Simulation summary

Within PBEsol, Ta₄CN [P-3m1] is found to have a unit cell dimension a of 3.095 Å and a c-axis lattice parameter of 9.705 Å.
CaAg [Cmcm] was studied in PBE, where its unit cell dimension a equals 4.126 Å, its cell length b equals 11.50 Å, its c-axis lattice parameter equals 4.621 Å, its density ρ equals 4.482 g/cc, its ⟨dNN⟩ equals 3.040 Å and its min. internuclear distance equals 2.889 Å. Experimentally, it has a = 4.08, b = 11.48, c = 4.65 Å (diffraction, on the paper's own axes).
the TaNbW₂O₈(010) surface [Cmm2] (3.5 Å thick) was studied in PET-OMAD-S (machine-learned potential), where its surface energy per unit area equals 1.27 J m-2.
Within PW91, Pd incorporated on the Ni sublattice (Pd_Ni) in FeCoPtNi [Pmmm] (x_Pd = 25%) is found to have a density of states N(E) averaged over approximately EF ± 0.4 eV of 0.792 states/eV per atom, a spin polarization near the Fermi level of -41.99 %, a total spin magnetic moment of the cell of 22.05 μB and a largest on-site spin moment of 2.858 μB.
A neutral Cs monovacancy (V_Cs) in Cs₂O [R-3m] (supercell of 36 atoms, under oxygen-rich conditions) was studied in PBE, where its defect formation enthalpy ΔHf equals 0.34 eV.
Within revPBE, Ir₂MoWO₁₀ [Cm] (remark: doubtful: it includes the strain energy of another functional's geometry) is found to have an E_form of -1.18 eV per atom.
the Ti₂Nb₃CN₄(010) surface [Immm] (4.3 Å thick) was studied in PBE, where its vacuum work function equals 3.03 eV.
Within r2SCANh, the KAgSb₂S₄(100) surface [C2] (13.6 Å thick) is found to have a calculated lowest direct band-gap energy E_dir of 2.307 eV.
Within MACE-MPA-0 (machine-learned potential), MnP₂O₆ [P-31m] is found to have a Voigt–Reuss–Hill shear modulus of 89.36 GPa, a modulus of elasticity (Hill average) of 225.8 GPa, a C11 of 369.9 GPa, a C12 of 113.2 GPa, a C13 of 62.99 GPa and a C33 of 252.6 GPa.
SnSiGeO₆ [P1] was studied in PBE, where its E_form equals -1.88 eV per atom.
In₂GeSiO₇ [Cm] was studied in PBEsol, where its unit cell dimension a equals 6.590 Å, its cell length b equals 8.767 Å and its c-axis lattice parameter equals 4.846 Å.
A neutral N monovacancy (V_N) (site 1 of 8) in GeSi₅N₈ [Pm] (cell size N_atoms = 28) was studied in PBEsol, where its avg. 1NN radial relaxation around the defect (+ outward, − inward) equals -0.084 Å and its maximum host-atom displacement equals 0.438 Å.